TlDyS₂ [R3̄m]
functional: r²SCAN+rVV10
volume per atom: 25.6 Å^3/atom

Sr₇ZnIr₁₆O₄₈ [P31m]
functional: r2SCAN meta-GGA
volume per atom: 14.0 Å^3/atom

Ba₂MgTeO₆ [R3̄m]
functional: r2SCAN meta-GGA
volume per atom: 14.0 Å^3/atom

Mg₂₉Ga₂Te₃₂ [P4̄2m]
functional: r²SCAN+rVV10
volume per atom: 33.4 Å^3/atom

silicon(IV) sulfide [I4̄2d]
functional: HSE06 hybrid DFT
volume per atom: 44.7 Å^3/atom
measured: SiS2 (Ibam): volume = 24.96 Å³/atom (diffraction)

WMo₂BC [Cmcm], no spin
functional: r2SCAN meta-GGA
volume per atom: 11.6 Å^3/atom

CsAgHg₂Si₂Te₆ [P1̄]
functional: r²SCAN+rVV10
volume per atom: 35.6 Å^3/atom

BeB₁₂H₁₂ [C2/c]
functional: r2SCAN meta-GGA
volume per atom: 9.8 Å^3/atom

Ti₂BeAl [P4/mmm]
functional: r2SCAN meta-GGA
volume per atom: 14.6 Å^3/atom

CoGeTeO₆ [P4₂nm]
functional: r2SCAN meta-GGA
volume per atom: 10.3 Å^3/atom

KInB₂N₂ [P31m]
functional: r2SCAN meta-GGA
volume per atom: 21.1 Å^3/atom

LaSnGe [Cmcm]
functional: r2SCAN meta-GGA
volume per atom: 27.6 Å^3/atom

NaLiBi₂Se₄ [R3m]
functional: r²SCAN+rVV10
volume per atom: 26.4 Å^3/atom

LiCaAs [P6̄2m]
functional: r²SCAN+rVV10
volume per atom: 20.6 Å^3/atom

YAg2In [Fm-3m]
functional: r2SCAN meta-GGA
volume per atom: 21.0 Å^3/atom
measured: volume = 20.66 Å³/atom (diffraction)

NiRhAs [P4/nmm]
functional: rev-vdW-DF2
volume per atom: 13.2 Å^3/atom
measured: volume = 12.93 Å³/atom (diffraction)

BaCuScSe₃ [Cmcm]
functional: r2SCAN meta-GGA
volume per atom: 24.1 Å^3/atom

RbLiBaCaH₆ [F4̄3m]
functional: r2SCAN meta-GGA
volume per atom: 15.5 Å^3/atom

AuBe5-type UPt₅
functional: r2SCAN meta-GGA
volume per atom: 17.3 Å^3/atom

ferripyrophyllite (FeSi₂O₅(OH)) [P1̄]
functional: r²SCAN+U+rVV10
volume per atom: 11.1 Å^3/atom

K₁₆Zn₈OTe₁₅ [Pmn2₁]
functional: r²SCAN+rVV10
volume per atom: 33.6 Å^3/atom

FePtP₆ [Pn3̄]
functional: r2SCAN meta-GGA
volume per atom: 15.4 Å^3/atom

Ti₄InAlN₂ [Pmmn]
functional: r2SCAN meta-GGA
volume per atom: 13.7 Å^3/atom

CsPt₄InSn₄ [P6̄m2]
functional: r²SCAN+rVV10
volume per atom: 24.5 Å^3/atom

Ir₃B [P6₃/mmc]
functional: r2SCAN meta-GGA
volume per atom: 12.4 Å^3/atom

pentavanadium octasulfide [P3m1]
functional: r2SCAN meta-GGA
volume per atom: 17.4 Å^3/atom

K24Mg3InI32 [Fm-3m]
functional: r²SCAN+rVV10
volume per atom: 44.5 Å^3/atom

dialuminum trisulfide [I4₁/amd]
functional: vdW-DF3-opt2
volume per atom: 18.6 Å^3/atom

Pd₄Te [P4̄2₁c]
functional: DFT-LDA
volume per atom: 16.2 Å^3/atom

Ba₂₄ThZr₂RuO₃₂ [P4/mmm]
functional: r2SCAN meta-GGA
volume per atom: 21.2 Å^3/atom

K₆Ir₂O₉ [Pmmn]
functional: r²SCANh
volume per atom: 17.5 Å^3/atom

chalcopyrite cadmium germanium diarsenide
functional: HSEsol
volume per atom: 24.5 Å^3/atom